YVNi (space group P-4m2)
functional: r2SCAN meta-GGA
maximum on-site magnetic moment: 1.47 μB
Js: 0.00 T
magnitude of the spin polarization at the Fermi level: 0.00 %
lowest energy among non-FM spin configurations, referenced to FM: -56 meV per magnetic atom

rhombohedral Ca1 Cu3 Mn1 O12 Tc3 (space group R-3)
functional: r2SCAN+U
maximum on-site magnetic moment: 2.85 μB
Js: 0.17 T
magnitude of the spin polarization at the Fermi level: 100 %
lowest energy among non-FM spin configurations, referenced to FM: -15 meV per magnetic atom

triclinic Ag1 As1 In1 O5 (space group P-1)
functional: r2SCAN+rVV10
maximum on-site magnetic moment: 0.43 μB
Js: 0.00 T
lowest energy among non-FM spin configurations, referenced to FM: -13 meV per magnetic atom

rhombohedral Hf2 Mn5 Mo1 Ta1 (space group R-3m)
functional: r2SCAN meta-GGA
maximum on-site magnetic moment: 2.86 μB
Js: 0.00 T
magnitude of the spin polarization at the Fermi level: 0.00 %

Mn3Co4Al (space group Im-3m)
functional: r2SCAN meta-GGA
maximum on-site magnetic moment: 2.97 μB
Js: 1.54 T
magnitude of the spin polarization at the Fermi level: 88 %
lowest energy among non-FM spin configurations, referenced to FM: 64 meV per magnetic atom

tetragonal Bi2 Fe1 O5 (space group P4/nmm)
functional: r2SCAN+U+rVV10
remark: the magnetic order is undecided
maximum on-site magnetic moment: 3.61 μB
Js: 0.00 T
magnitude of the spin polarization at the Fermi level: 0.00 %
lowest energy among non-FM spin configurations, referenced to FM: -2 meV per magnetic atom

triclinic C2 Cr3 Li1 O12 Sc2 (space group P-1)
functional: r2SCAN meta-GGA
remark: the magnetic order is undecided
maximum on-site magnetic moment: 2.34 μB
Js: 0.00 T
lowest energy among non-FM spin configurations, referenced to FM: -115 meV per magnetic atom

tetragonal Fe1 Ga1 Mn2 (space group P4/mmm)
functional: r2SCAN meta-GGA
maximum on-site magnetic moment: 3.46 μB
Js: 0.00 T
magnitude of the spin polarization at the Fermi level: 0.00 %
lowest energy among non-FM spin configurations, referenced to FM: -21 meV per magnetic atom
measured: Fe1 Ga1 Mn2 (tetragonal Heusler (D0_22-type), I4/mmm): saturation moment per atom 0.1775 μB (5 K, magnetometry)

hexagonal B1 Cr2 Ge1 (space group P63/mmc)
functional: r2SCAN meta-GGA
maximum on-site magnetic moment: 1.31 μB
Js: 0.00 T
magnitude of the spin polarization at the Fermi level: 0.00 %
lowest energy among non-FM spin configurations, referenced to FM: -93 meV per magnetic atom

trigonal Co3 Ni1 Sn2 (space group P3)
functional: r2SCAN meta-GGA
remark: the magnetic order is undecided
maximum on-site magnetic moment: 1.97 μB
Js: 0.69 T
magnitude of the spin polarization at the Fermi level: 49 %
lowest energy among non-FM spin configurations, referenced to FM: 0.0 meV per magnetic atom

hexagonal Mo1 O6 Sn3 (space group P6322)
functional: r2SCAN+rVV10
maximum on-site magnetic moment: 1.07 μB
Js: 0.00 T
lowest energy among non-FM spin configurations, referenced to FM: -15 meV per magnetic atom

orthorhombic Cd1 Fe3 Ir1 (space group Cmcm)
functional: r2SCAN meta-GGA
remark: the magnetic order is undecided
maximum on-site magnetic moment: 3.24 μB
Js: 1.50 T
magnitude of the spin polarization at the Fermi level: 19 %
lowest energy among non-FM spin configurations, referenced to FM: 0.0 meV per magnetic atom

trigonal Al2 Fe1 Ru3 (space group P-3m1)
functional: r2SCAN meta-GGA
maximum on-site magnetic moment: 2.97 μB
Js: 0.00 T
magnitude of the spin polarization at the Fermi level: 0.00 %
lowest energy among non-FM spin configurations, referenced to FM: -48 meV per magnetic atom

KMgCoFe3O8 (space group P3)
functional: HSE06 hybrid DFT
maximum on-site magnetic moment: 3.84 μB
Js: 1.31 T

monoclinic F6 Nb1 Sn1 (space group P21/c)
functional: r2SCAN+rVV10
maximum on-site magnetic moment: 0.45 μB
Js: 0.00 T
lowest energy among non-FM spin configurations, referenced to FM: -2 meV per magnetic atom

YBiCo2Se5 (space group Pm)
functional: r2SCAN+rVV10
maximum on-site magnetic moment: 2.28 μB
Js: 0.00 T
lowest energy among non-FM spin configurations, referenced to FM: -141 meV per magnetic atom

triclinic Cu2 O4 Ru1 (space group P-1)
functional: r2SCAN meta-GGA
maximum on-site magnetic moment: 0.88 μB
Js: 0.03 T
magnitude of the spin polarization at the Fermi level: 10 %

monoclinic Mg3 Mn2 N4 (space group C2/c)
functional: r2SCAN meta-GGA
maximum on-site magnetic moment: 3.09 μB
Js: 0.00 T
lowest energy among non-FM spin configurations, referenced to FM: -223 meV per magnetic atom

cubic Ba1 O6 U2 (space group Fm-3m)
functional: r2SCAN+U
maximum on-site magnetic moment: 0.93 μB
Js: 0.00 T
lowest energy among non-FM spin configurations, referenced to FM: -15.7 meV per magnetic atom

trigonal In1 K4 Sb1 Te8 Ti4 (space group P3m1)
functional: DFT (PBEsol)
remark: the magnetic order is undecided
maximum on-site magnetic moment: 0.87 μB
Js: 0.09 T
magnitude of the spin polarization at the Fermi level: 56 %
lowest energy among non-FM spin configurations, referenced to FM: 0.0 meV per magnetic atom

orthorhombic Cu2 Mn1 O6 Ti1 (space group Ibca)
functional: r2SCAN+U
maximum on-site magnetic moment: 2.68 μB
Js: 0.00 T
lowest energy among non-FM spin configurations, referenced to FM: -44 meV per magnetic atom

monoclinic As1 Cd3 Cr8 In1 S12 Se3 (space group Pm)
functional: r2SCAN meta-GGA
maximum on-site magnetic moment: 2.85 μB
Js: 0.50 T
lowest energy among non-FM spin configurations, referenced to FM: 11 meV per magnetic atom

trigonal O6 Re2 Tc1 (space group P-31m)
functional: r2SCAN meta-GGA
maximum on-site magnetic moment: 1.52 μB
Js: 0.00 T
lowest energy among non-FM spin configurations, referenced to FM: -54.6 meV per magnetic atom

Co3AsP (space group P1)
functional: r2SCAN+rVV10
maximum on-site magnetic moment: 1.29 μB
Js: 0.00 T
magnitude of the spin polarization at the Fermi level: 0.00 %

triclinic Cu8 F60 Mn1 Ta10 (space group P-1)
functional: r2SCAN+U
remark: the magnetic order is undecided
maximum on-site magnetic moment: 4.24 μB
Js: 0.03 T
lowest energy among non-FM spin configurations, referenced to FM: 0.0 meV per magnetic atom

tetragonal chromium(II,III) oxide (Cr3O4) (space group I41/amd)
functional: r2SCAN+U
remark: the magnetic order is undecided
maximum on-site magnetic moment: 3.02 μB
Js: 0.00 T

cubic Ir1 V1 (space group Pm-3m)
functional: r2SCAN meta-GGA
maximum on-site magnetic moment: 1.41 μB
Js: 0.77 T
magnitude of the spin polarization at the Fermi level: 83 %
lowest energy among non-FM spin configurations, referenced to FM: 152 meV per magnetic atom

tetragonal Cl4 O1 Re1 (space group I4)
functional: r2SCAN+rVV10
maximum on-site magnetic moment: 0.29 μB
Js: 0.00 T
lowest energy among non-FM spin configurations, referenced to FM: -1 meV per magnetic atom

monoclinic Cr1 O7 Pt2 (space group Pm)
functional: r2SCAN+rVV10
remark: the magnetic order is undecided
maximum on-site magnetic moment: 1.79 μB
Js: 0.03 T
magnitude of the spin polarization at the Fermi level: 8 %
lowest energy among non-FM spin configurations, referenced to FM: -3 meV per magnetic atom

rhombohedral C24 Co1 Cs7 Mg4 Mn3 N24 Tl1 (space group R3m)
functional: r2SCAN meta-GGA
remark: the magnetic order is undecided
maximum on-site magnetic moment: 0.59 μB
Js: 0.02 T
magnitude of the spin polarization at the Fermi level: 100 %
lowest energy among non-FM spin configurations, referenced to FM: 1 meV per magnetic atom

tetragonal C2 Cr3 Ta2 (space group I4/mmm)
functional: r2SCAN meta-GGA
maximum on-site magnetic moment: 2.52 μB
Js: 0.36 T
magnitude of the spin polarization at the Fermi level: 14 %

KFeSe2 (space group C2/c)
functional: r2SCAN+rVV10
maximum on-site magnetic moment: 3.49 μB
Js: 0.00 T
lowest energy among non-FM spin configurations, referenced to FM: -374 meV per magnetic atom